Calculated properties

Q: What does r2SCAN meta-GGA give for rhombohedral CuAuO2 (R-3m)?
A: The volume is 14.2 Å³/atom.

Q: What does PET-MAD-S 1.6 (machine-learned potential) give for Si5GeP8 (Cc)?
A: The lowest optical phonon at the zone centre (negative if imaginary) is 64.11 cm⁻¹.

Q: What does r2SCAN meta-GGA give for IrPtSi2 (P21/m) (-3.6% biaxial strain in the (001) plane, other dimensions held)?
A: The density of states within about 0.2 eV of the Fermi level is 0.115 states/eV per atom.

Task: estimate the rev-vdW-DF2 result for orthorhombic ScBN2 (Amm2).
Answer: density 3.583 g/cm³, mean distance to the nearest neighbour 1.608 Å, lattice constant a 2.878 Å, lattice constant b 4.702 Å, lattice constant c 5.740 Å and mean distance from the Sc site to its 3 nearest neighbours 2.089 Å

Measurements on unstrained TiO2 (rutile, P42/mnm) find a highest zone-centre phonon of 826 cm⁻¹ (Raman).
Q: What does PBE+D3(BJ)-ATM give for rutile titanium dioxide (-0.8% [001] uniaxial strain) (remark: without LO-TO splitting)?
A: The highest zone-center phonon is 791 cm-1.

Q: What does GGA-PBEsol give for trigonal Pb4S2SeTe (P3m1)?
A: The electron effective mass is 0.23 m_e.

Q: What does r2SCAN meta-GGA give for tetragonal SrTi2HfO6 (P4/mmm)?
A: The formation energy is -2.96 eV/atom.

Task: estimate the PET-MAD-S 1.6 (machine-learned potential) result for cubic PtInSn (F-43m) (uniaxially strained by +3.6% along [001], zero transverse strain).
Answer: energy relative to the unstrained cell 9.983 meV/atom and uniaxial stress, positive in tension 3.920 GPa

Task: estimate the RPBE result for trigonal Ge5C3 (P3m1).
Answer: density of states within about 0.2 eV of the Fermi level 0.265 states/eV per atom

Q: What does GGA-PBEsol give for trigonal Hg2AsCl (P3m1) (cell parameters taken from Cd2AsCl)?
A: The density of states within about 0.2 eV of the Fermi level is 0.168 states/eV per atom.

Q: What does GGA-PBEsol give for trigonal SnSi5Ge6 (P3m1)?
A: The formation energy is 0.06 eV/atom.

In the lab, SnO2 (P42/mnm) shows a band gap of 3.6 eV (bulk).
Task: estimate the HSE06 hybrid DFT result for tetragonal tin dioxide (P42/nmc).
Answer: calculated band gap 2.62 eV